Al2PAs (space group P3m1) was studied in PET-OMat-S+D3(BJ) (machine-learned potential), where its bulk modulus equals 80 GPa.
CsCl-type RuTa was studied in optB88-vdW (remark: without LO-TO splitting), where its highest zone-center phonon frequency equals 128 cm-1.
Within r2SCAN, FeNi (space group P4/mmm) is found to have a net magnetic moment of 1.73 μB/atom. As measured, FeNi (alloy, Fm-3m) has a saturation moment per atom of 1.64 μB (magnetic induction).
Within WC, InLi2Mg (space group Fm-3m) is found to have a computed band gap of 0.00 eV.
Within PBEsol, YTlBr4 (space group Cmmm) (+2.25% uniaxial strain along [001]) is found to have a computed band gap of 2.85 eV.
Within PBE+D3(BJ), In2SeS (space group Cm) (Cm site ordering, fraction of unlike pairs = 39%) is found to have a formation energy of -0.53 eV/atom.
1T-TiSe2 (space group P-3m1) (-0.8% biaxial strain in the (0001) plane) was studied in rev-vdW-DF2, where its density of states within about 0.2 eV of the Fermi level equals 0.315 states/eV per atom, its mean Fermi velocity equals 3.997 10⁵ m/s, its energy relative to the unstrained cell equals 1.345 meV/atom and its mean in-plane stress, positive in tension equals -1.049 GPa.
Within r2SCAN, HgZn5Te6 (space group Cm) (-1% biaxial strain in the (100) plane) is found to have a mean electron effective mass of 0.10 m_e.
Within LDA, InAlPSb (space group R3m) (-2% biaxial strain in the (0001) plane) (remark: doubtful: the gap is so narrow that the bands may be crossed or inverted) is found to have a computed band gap of 0.08 eV.
CuRb4PBr3 (space group P-6m2) (at a pressure of 2 GPa) was studied in RPBE, where its volume equals 38.3 Å³/atom.
wurtzite BeTe (biaxially strained by -3.6% in the (0001) plane, cell otherwise fixed) was studied in PBE, where its computed band gap equals 1.86 eV. Experimentally, unstrained BeTe (F-43m) has a band gap of 2.8 eV.
Mo2WHfN4 (space group P2/m) (at a pressure of 4 GPa) was studied in PBE, where its volume equals 10.4 Å³/atom.
Within PBEsol, SiGe (space group C2/m) (+0.75% (100) biaxial strain) is found to have a computed smallest direct gap of 0.444 eV.
SnGePbSiO8 (space group Imm2) was studied in r2SCAN, where its mean electron effective mass equals 0.21 m_e.
Within PBEsol, CdMgF4 (space group Cmmm) (+3% (010) biaxial strain) is found to have a lattice constant a of 7.164 Å, a lattice constant b of 6.878 Å, a lattice constant c of 3.338 Å, a density of 4.294 g/cm³, a mean distance to the nearest neighbour of 2.081 Å and a shortest distance from Mg to its first shell of neighbours of 2.044 Å.
A 2D sheet of NbW2S5Se was studied in PBEsol (remark: doubtful), where its work function equals 5.57 eV.
Within CHGNet 0.3.0 (machine-learned potential), Cu3MgO4 (space group P-43m) (at a pressure of 12 GPa) is found to have a volume of 10.9 Å³/atom.
A 2D sheet of Cr3Te4 was studied in RPBE, where its net magnetic moment equals 1.43 μB/atom.
PbCsBr3 (space group Amm2) (uniaxially strained by -1.2% along [010]) was studied in PBEsol, where its mean electron effective mass equals 0.22 m_e.
Within r2SCAN, Al2YN3 (space group P2_1/m) is found to have a density of 4.741 g/cm³, a mean distance to the nearest neighbour of 2.020 Å, a lattice constant a of 5.659 Å, a lattice constant b of 3.047 Å, a lattice constant c of 7.517 Å and a β of the conventional cell of 92.56 °.
AlGa2P2Sb (space group P3m1) was studied in MACE-MPA-0 (machine-learned potential), where its shear modulus (Hill average) equals 32.38 GPa, its Young's modulus (Hill average) equals 83.68 GPa, its elastic constant C11 equals 110.2 GPa, its elastic constant C12 equals 44.01 GPa, its elastic constant C13 equals 40.60 GPa and its elastic constant C33 equals 135.4 GPa.
Li2TaOsSe6 (space group R3) was studied in MACE-MPA-0 (machine-learned potential), where its formation energy equals -0.46 eV/atom.
Within HSEsol, SbBiCl4I4 (space group Pmmm) is found to have a computed band gap of 0.00 eV.
Within PBE0, Al4PN3 (space group P-43m) (remark: doubtful: the step to a band edge, which was taken from another method's bands, may not hold here) is found to have a computed smallest direct gap of 1.324 eV.
Pt3Se4Te2 (space group P-3m1) (+0.75% (0001) biaxial strain) was studied in PBE+D3(BJ) (remark: doubtful: the k-mesh, or the interpolation on it, may be too coarse), where its density of states within about 0.2 eV of the Fermi level equals 0.305 states/eV per atom.
Within PET-OMAD-S (machine-learned potential), YCoGa5 (space group P4/mmm) (+4.5% biaxial strain in the (001) plane) is found to have a volume of 17.6 Å³/atom.
Within PBE+D3(BJ), γ-In2S3 (space group P-3m1) is found to have a lattice constant a of 3.808 Å, a lattice constant c of 8.955 Å, a density of 4.812 g/cm³ and a mean distance to the nearest neighbour of 2.581 Å. Measurements on In2S3 (P-3m1) find a = 3.8, c = 9.04 Å (γ, high-temperature modification) and a density of 4.75 g/cm³ (γ, layered, stabilised with As).
Within rigid-ion Morse (force field), GeSiO4 (space group Cmmm) (-2% uniaxial strain along [001]) is found to have an energy relative to the unstrained cell of 4.971 meV/atom and a uniaxial stress, positive in tension of -9.143 GPa.
Ta (space group Im-3m) was studied in r2SCAN, where its density of states within about 0.2 eV of the Fermi level equals 1.305 states/eV per atom and its mean Fermi velocity equals 5.956 10⁵ m/s.
AlTi (space group P4/nmm) was studied in PBEsol (remark: without LO-TO splitting), where its highest zone-center phonon frequency equals 281 cm-1.
ZnCd3Se2Te2 (space group Cm) (uniaxially strained by -2% along [001]) was studied in PBE, where its hole mass (harmonic mean over directions) equals 0.156 m_e, its energy relative to the unstrained cell equals 1.792 meV/atom and its uniaxial stress, positive in tension equals -0.847 GPa.
AlTiBi2O6 (space group P4/mmm) (at a pressure of 3 GPa) was studied in MACE-MPA-0 (machine-learned potential), where its volume equals 11.6 Å³/atom.